First-principles data

Cu4Sb4Se3STe4 (Pm), -1% equibiaxial strain in (001)
functional: MACE-MPA-0+D3(BJ) (machine-learned potential)
energy relative to the unstrained structure: 1.076 meV/atom
average of the two in-plane principal stresses (tension taken as positive): -0.706 GPa

BSe (boron monoselenide) (Fmm2)
functional: rev-vdW-DF2
cell volume per atom: 16.5 Å³/atom

InAlPSb (R3m)
functional: PET-OMat-S (machine-learned potential)
cell volume per atom: 27.9 Å³/atom

SrCoHgGa2 (P4/mmm)
functional: revTPSS
ΔEf: -0.27 eV per atom

rutile tantalum(IV) oxide
functional: RPA@r2SCAN
ΔEf: -2.71 eV per atom

Cu2HgAl2S5 (Cm)
functional: HSE06
calculated minimum direct band gap: 1.688 eV

Pt2NiCu9 (Cmmm), +4.5% biaxial strain in the (001) plane
functional: r2SCAN
calculated VBM–CBM gap: 0.00 eV

AuCd2InSe4 (Cm)
functional: PET-MAD-S 1.6 (machine-learned potential)
remark: without LO-TO splitting
highest optical phonon frequency at Γ: 212 1/cm

Ti2TaNbCo4Al4 (Cm), -1.5% equibiaxial strain in (001)
functional: optB88-vdW
DOS within ~0.4 eV of EF: 0.632 states/eV per atom

Ca2Si3O8 (C2/m)
functional: r2SCAN
calculated VBM–CBM gap: 5.09 eV

6R-tantalum disulphide (R3m), +1.2% [11-20]/[0001] shear strain
functional: LDA
calculated VBM–CBM gap: 0.00 eV

C20H14F4O4 (P-1), at 1 GPa
functional: CHGNet 0.3.0+D3(BJ) (machine-learned potential)
cell volume per atom: 8.9 Å³/atom
experiment: C20H14F4O4 (P-1) at ambient pressure: volume = 10.13 Å³/atom (203 K, diffraction)

Zn3S2Te (P63mc)
functional: CAM-B3LYP
calculated VBM–CBM gap: 3.76 eV

Sc3In (Pm-3m)
functional: SCAN
cell volume per atom: 22.9 Å³/atom
experiment: Sc3In (P63/mmc): volume = 23.13 Å³/atom (diffraction)

Ti2Co8NiGa (P3m1)
functional: PBEsol
magnetization M: 0.57 μ_B/atom

RuCoNi2 (Imm2), -0.75% strain applied along the [001] axis
functional: PET-OMat-S (machine-learned potential)
cell volume per atom: 11.6 Å³/atom